Calculated properties

We ran DFT-PBEsol on Pb2SnTiO6 [P4mm, no. 99] and found that its theoretical min. direct gap is 2.243 eV. In the lab, InN (P63mc) shows a band gap of 0.69 eV (wurtzite, 298 K). When InN is calculated with LAK, the theoretical min. direct gap is 0.233 eV. We ran HSE06@PBE on Au2O3 [Fdd2, no. 43] (under 4 GPa pressure) and found that its theoretical min. direct gap is 2.815 eV. We ran B3LYP on CdSiN2 [P3m1] (on the lattice of ZnSiN2) and found that its theoretical min. direct gap is 1.872 eV. When ordered Cd0.5Zn0.5Te [Pmn21, no. 31] (+2% biaxial strain parallel to (001)) is calculated with HSE06@PBE, the theoretical min. direct gap is 1.560 eV. We ran DFT-HSE06 on Ba4Ti2PtO10 [Cmce] (+2% uniaxial strain along [010]) and found that its theoretical min. direct gap is 3.737 eV. We ran DFT-PBEsol on InGa2Al3As6 [Cm, no. 8] (-1.5% biaxial strain parallel to (001)) and found that its theoretical min. direct gap is 0.653 eV. When CdAl4As4S [R3m, no. 160] is calculated with DFT (LDA), the theoretical min. direct gap is 1.319 eV. As measured, BN (hexagonal (h-BN), P63/mmc) has a smallest direct gap of 6.45 eV (film, doped, 300 K, photocurrent excitation spectroscopy). We ran DFT-PBE on wurtzite BN and found that its theoretical min. direct gap is 8.241 eV. We ran DFT-HSE06 on a free-standing 2D crystal of WSeTe and found that its theoretical min. direct gap is 1.907 eV. When Rb3NbO8 [I-42m, no. 121] (cell parameters taken from K3NbO8) is calculated with PBE0@PBE, the theoretical min. direct gap is 6.168 eV. We ran HSE06@PBE on WMoTeSe3 [P1, no. 1] (+2% uniaxial deformation along [001]) and found that its theoretical min. direct gap is 1.541 eV. We ran LAK on Ba2CdGe2O7 [P-421m, no. 113] (cell parameters taken from Ba2ZnGe2O7) and found that its theoretical min. direct gap is 3.759 eV. When Na3SrYSe4 [P-43m, no. 215] (cell parameters taken from Na3CaYSe4) is calculated with HSE06@PBE, the theoretical min. direct gap is 3.545 eV. When SrPbTi2O6 [P4mm] is calculated with DFT-r2SCAN, the theoretical min. direct gap is 2.440 eV. Measurements on SiC (F-43m) find a smallest direct gap of 6.0 eV (cubic, 300 K). We ran DFT-PBE on 3C-SiC [F-43m] and found that its theoretical min. direct gap is 4.570 eV. When a free-standing 2D crystal of ordered InSe0.75S0.25 (in-plane εxx = εyy = +1%) is calculated with HSE06@PBE, the theoretical min. direct gap is 2.008 eV. We ran rev-vdW-DF2 on SiS2-type BeCl2 and found that its theoretical min. direct gap is 6.573 eV. We ran DFT (LDA) on Si8CGe7 [C2, no. 5] (+1.5% biaxial strain parallel to (001)) and found that its theoretical min. direct gap is 0.441 eV. We ran DFT (LDA) on BiSbS3 [C2/m] and found that its theoretical min. direct gap is 0.391 eV. As measured, unstrained LiNbO3 (R3c) has a smallest direct gap of 4.3 eV (single crystal, 298 K, direct transition). When ilmenite-type LiNbO3 ((0001) in-plane biaxial strain of -2.25%, no out-of-plane cell relaxation) is calculated with DFT (LDA), the theoretical min. direct gap is 3.855 eV. We ran GW (G₀W₀@PBE) on Na3SbS4 [I-43m] (+4.5% shear strain between [001] and [110]) and found that its theoretical min. direct gap is 3.378 eV. When SrCa2F6 [I4/mmm, no. 139] (-2% biaxial strain parallel to (001)) is calculated with DFT (LDA), the theoretical min. direct gap is 7.244 eV. When ordered ZnS0.5Te0.5 [P-4m2, no. 115] ((110) in-plane biaxial strain of -2.25%, no out-of-plane cell relaxation) is calculated with PBE0@PBE, the theoretical min. direct gap is 2.535 eV. Experiment gives BaTiO3 (P4mm) a smallest direct gap of 3.05 eV (298 K, optical absorption). We ran HSEsol on BaTiO3 [Amm2] and found that its theoretical min. direct gap is 4.299 eV. When AlB3N4 [Pm] (+1.8% shear strain between [100] and [010]) is calculated with DFT-PBEsol, the theoretical min. direct gap is 3.535 eV. We ran DFT-PBE on ordered Ba0.5Ca0.5F2 [P4/mmm, no. 123] and found that its theoretical min. direct gap is 6.496 eV. When Cs2PdI6 [Fm-3m] (+2% uniaxial strain along [110]) is calculated with DFT-HSE06, the theoretical min. direct gap is 0.511 eV. We ran optB88-vdW on YLuF6 [P2/m, no. 10] and found that its theoretical min. direct gap is 7.480 eV. When a free-standing 2D crystal of MoSSe (in-plane εxx = εyy = +1%) is calculated with DFT-HSE06, the theoretical min. direct gap is 1.911 eV. When TiSiN2O [Cc, no. 9] (-1.2% biaxial strain parallel to (001)) is calculated with HSE06+D3(BJ), the theoretical min. direct gap is 3.897 eV. When GaAs0.5Sb0.5 (alloy, F-43m) is measured, the band gap is 0.81 eV. We ran HSEsol on ordered GaAs0.5Sb0.5 [Pmm2, no. 25] and found that its theoretical min. direct gap is 0.637 eV.